Computed values

When Ga2Te5 in I4/m (+3% uniaxial strain along [100]) is calculated with DFT (r2SCAN), the volume per atom is 33.7 Å³/atom. When TiMnCo6 in No. 123 (biaxial ε_∥ = +1.5%, (001) plane) is calculated with DFT (PBEsol) (remark: doubtful), the volume per atom is 10.7 Å³/atom. We ran hybrid DFT (HSE06) on Zn5In2S8 in No. 119 (+1.6% [110] uniaxial strain) and found that its volume per atom is 22.0 Å³/atom. When TaRhAl5 in No. 123 is calculated with hybrid DFT (HSE06), the volume per atom is 16.0 Å³/atom. When W2Re2S5Te3 in No. 156 (biaxial ε_∥ = +2%, (0001) plane) is calculated with rev-vdW-DF2, the volume per atom is 20.6 Å³/atom. When CsTl2NbS4 in No. 121 is calculated with PET-OMAD-S (machine-learned potential), the volume per atom is 30.1 Å³/atom. When Cs2KVBr6 in No. 225 (magnetic moments reversed on every other (001) plane) is calculated with DFT (r2SCAN), the volume per atom is 36.2 Å³/atom. When Al5N3PAs in Imm2 is calculated with MACE-MPA-0 (machine-learned potential) (remark: doubtful: it relaxed to a cell whose proportions differ from the given one's by over 8%), the volume per atom is 14.3 Å³/atom. We ran DFT-LDA on BaB2PbO6 in No. 148 and found that its volume per atom is 13.3 Å³/atom. When V2RuPt3Si4 in No. 115 (at p = 15 GPa) is calculated with PET-OMat-S (machine-learned potential), the volume per atom is 14.3 Å³/atom. We ran hybrid DFT (HSE06) on Ta4Pt5Pd in No. 123 (+3% [100] uniaxial strain) and found that its volume per atom is 16.1 Å³/atom. When Mg6InAl in No. 123 is calculated with DFT (r2SCAN), the volume per atom is 21.3 Å³/atom. We ran DFT (PBEsol) on LiScO2 in No. 166 and found that its volume per atom is 12.4 Å³/atom. We ran DFT (PBEsol) on Sc3RuIr2Al3 in P-62m (-3.6% uniaxial strain along [0001]) and found that its volume per atom is 16.1 Å³/atom. When Ag3PSe4 in No. 31 (biaxial ε_∥ = -1.5%, (001) plane) is calculated with DFT (r2SCAN), the volume per atom is 24.0 Å³/atom. We ran MACE-MPA-0 (machine-learned potential) on Cu5Zn4In in No. 123 (+0.8% [110] uniaxial strain) and found that its volume per atom is 13.9 Å³/atom. When Pb3Cd2S5 in I4/mmm (-0.75% biaxial strain in the (100) plane) is calculated with r2SCAN+rVV10, the volume per atom is 23.7 Å³/atom. We ran CHGNet 0.3.0 (machine-learned potential) on MnFe3Ni12 in No. 123 (+1% [110] uniaxial strain) and found that its volume per atom is 11.0 Å³/atom. We ran HSE06+D3(BJ) on C32H16O6 in P21/c (at 2 GPa) and found that its volume per atom is 9.0 Å³/atom. When C32H16O6 (P21/c) at ambient pressure is measured, the volume is 10.56 Å³/atom (diffraction). When CdAlPS in R3m is calculated with DFT (r2SCAN), the volume per atom is 22.5 Å³/atom. When Mo3Co4Sn2 in No. 164 is calculated with PET-OMat-S (machine-learned potential), the volume per atom is 14.5 Å³/atom. We ran SevenNet-l3i5 (machine-learned potential) on CaAgO2 in No. 123 and found that its volume per atom is 13.5 Å³/atom. When Ga3Al5As3Sb5 in R3m is calculated with r2SCAN0+SOC, the volume per atom is 26.3 Å³/atom. When GaAlSe2 in No. 187 (biaxial ε_∥ = -3%, (0001) plane) is calculated with r2SCAN+rVV10, the volume per atom is 23.7 Å³/atom. When Au2HgSiS2Se2 in Fmm2 is calculated with PET-OMat-S+D3(BJ) (machine-learned potential), the volume per atom is 23.5 Å³/atom. We ran DFT (r2SCAN) on Mg3TeSe2 in No. 71 (biaxial ε_∥ = -2%, (010) plane) and found that its volume per atom is 21.8 Å³/atom. We ran hybrid DFT (HSE06) on NaLi2AcP2 in P-3m1 and found that its volume per atom is 20.1 Å³/atom. We ran DFT (PBEsol) on Zr3Pd4Si4 in No. 71 and found that its volume per atom is 15.8 Å³/atom. We ran DFT-LDA on Cd8Al in No. 139 and found that its volume per atom is 19.7 Å³/atom. When Pb2FeTaO6 in No. 123 is calculated with DFT-LDA (remark: not the ground state; doubtful), the volume per atom is 11.9 Å³/atom. When TaP in No. 109 (-2% [001] uniaxial strain) is calculated with PET-OMAD-S+D3(BJ) (machine-learned potential), the volume per atom is 14.8 Å³/atom. We ran r2SCAN+rVV10 on CuSnSi2O6 in No. 148 and found that its volume per atom is 10.4 Å³/atom.